Computed values

Formula  Space group  Case  Theory  Remark  Result  measured
AgAlS2  R-3m  +2% biaxial strain parallel to (0001), zero out-of-plane strain  PBEsol  -  theoretical direct band gap 2.306 eV  unstrained AgAlS2 (I-42d): band gap 3.13 eV (single crystal, room-temperature gap)
Mg2SeTe  P3m1  4.5 GPa  r²SCAN  -  theoretical direct band gap 2.622 eV  -
InSc3N2As2  P3m1  -  r²SCAN+SOC  -  volume per atom 20.5 Å3/atom  -
SbSeCl  C2/m  biaxially strained by +2% in the (100) plane  r²SCAN+D3(BJ)  without LO-TO splitting  highest optical phonon frequency at Γ 229 1/cm  -
Si2CGe  P-4m2  -  HSE06  -  theoretical bandgap 0.00 eV  -
CuBSSe  Cc  -  PBEsol  doubtful  static dielectric constant ε_0 10.3  -
Rh3Al5  P-6m2  -  PET-OMat-S (machine-learned potential)  -  formation energy -0.58 eV atom⁻¹  -
Sn3GeS2Se6  P3m1  biaxially strained by -1.6% in the (0001) plane  r²SCAN+D3(BJ)  -  strain energy per atom 5.983 meV/atom; mean in-plane stress σ_∥ (positive = tensile) -2.493 GPa  -